Fe7C3 (P63mc): calculated and measured properties

Bulk modulus: calculated: r2SCAN 245 GPa | lab: 186 GPa (hexagonal, ferromagnetic, 300 K, powder XRD in diamond-anvil cell); 201 GPa (hexagonal, ferromagnetic, 300 K, powder XRD in diamond-anvil cell and multi-anvil press)
Density: calculated: r2SCAN 7.77 g/cm³ | lab: 7.61 g/cm³ (hexagonal, 300 K)